DFT results

Calculations on rubidium indium molybdate (RbInMo₂O₈) [P3̄, No. 147] with r2SCAN yield a net magnetic moment of 0.00 μB/atom.

Experiment gives InBr (Cmcm) a smallest direct gap of 2.33 eV (2 K, polarised reflection) and a density of 4.96 g/cm³ (orthorhombic, 298 K). Calculations on indium(I) bromide (InBr) [Cmcm, No. 63] with HSEsol yield a calculated least direct gap of 1.58 eV and a density of 5.22 g/cm³.

With r2SCAN, we obtain for AlPrSi₂ [P3̄m1, No. 164] (remark: 4f moments left out) a net magnetic moment of 0.00 μB/atom.

With r2SCAN, we obtain for Fe₄SiP₃ [Pm, No. 6] a bulk modulus of 179 GPa.

With r2SCAN+rVV10, we obtain for Cs₂GeBr₆ [Fm3̄m, No. 225] a density of 4.53 g/cm³, an energy above competing phases of -20 meV/atom and a cohesive energy of 2.92 eV/atom.

Calculations on Pt₃BrCl₅ [P1, No. 1] with HSE06 yield a calculated least direct gap of 2.56 eV.

With r2SCAN+U, we obtain for Mn₂CaSrO₆ [P312, No. 149] a density of 4.13 g/cm³ and an energy above competing phases of 47 meV/atom.

Calculations on Hf6Al2O [I4/mmm] with r2SCAN yield a volume of 18.5 Å³/atom.

With r2SCAN, we obtain for GaMn₄LiSe₆ [P6₃, No. 173] a calculated least direct gap of 1.96 eV.

With PBEsol, we obtain for Mg₂₄Li₅ [I4̄3m, No. 217] a net magnetic moment of 0.00 μB/atom.

Calculations on NiMnBO₃F [Pna2₁, No. 33] with r2SCAN+U yield a formation energy of -2.25 eV/atom.

With r2SCAN, we obtain for Mo₂YSi₂C [P4/mmm, No. 123] a shear modulus of 88.4 GPa and a Young's modulus of 229 GPa.

Calculations on nickel(III) oxide (Ni₂O₃) [R3̄, No. 148] (element: Ni) with PBEsol+U+V (U and V by linear response) yield a band gap by PBEsol+U+V of 0.41 eV.

Calculations on AlInCdTe₄ [I4̄, No. 82] with DD-r2SCANH with spin-orbit coupling yield an excess of the least direct gap over the band gap by DD-r2SCANH of 0.00 eV.

Calculations on V₄UP₂ [P4₂/mnm, No. 136] with r2SCAN yield a largest atomic moment of 1.77 μB, a magnetisation of 0.00 T, a size of the spin polarisation at Fermi level of 0.0 % and a lead of parallel spins over the best other order of -14 meV per magnetic atom.

With PBE, we obtain for ZnMgLa [P6̄2m, No. 189] a bulk modulus of 43 GPa.

Calculations on VHgAgO₄ [Pc, No. 7] with r2SCAN yield a shear modulus of 9 GPa and a Young's modulus of 25 GPa.

Calculations on TlNa₅Se₄ [I222, No. 23] with r2SCAN+rVV10 yield a volume of 27.4 Å³/atom.

With HSE06, we obtain for AgBaP [P6̄m2, No. 187] a calculated least direct gap of 1.36 eV, a density of 5.83 g/cm³ and an energy above competing phases of 22 meV/atom.

Calculations on copper aluminate (CuAl₂O₄) [I4₁/amd, No. 141] with r2SCAN yield a largest atomic moment of 0.69 μB, a magnetisation of 0.00 T and a lead of parallel spins over the best other order of -4 meV per magnetic atom.

With r2SCAN+U, we obtain for Fe₂LiKCs₄F₁₂ [R3̄m, No. 166] (remark: the magnetic order is undecided) a net magnetic moment of 0.00 μB/atom.

With rVV10, we obtain for IBr₂Cl₅ [P1, No. 1] a formation energy of -0.23 eV/atom.

Calculations on MoFe₃Zn₂O₈ [R3̄m, No. 166] (transition: Curie) with r2SCAN+U fit to orders yield a mean-field Curie temperature by the fit to orders of 351 K, a Curie-Weiss temperature by the fit to orders of -253 K, a magnon bandwidth by the fit to orders of 95 meV and a spin-wave stiffness by the fit to orders of 20 meV Å².

With r2SCAN, we obtain for Ga₁₀Co₁₀Zr₁₀H₉ [P4̄, No. 81] a density of 7.46 g/cm³, an energy above competing phases of 66 meV/atom, a cohesive energy of 4.38 eV/atom and a states at Fermi level of 0.41 per eV per atom.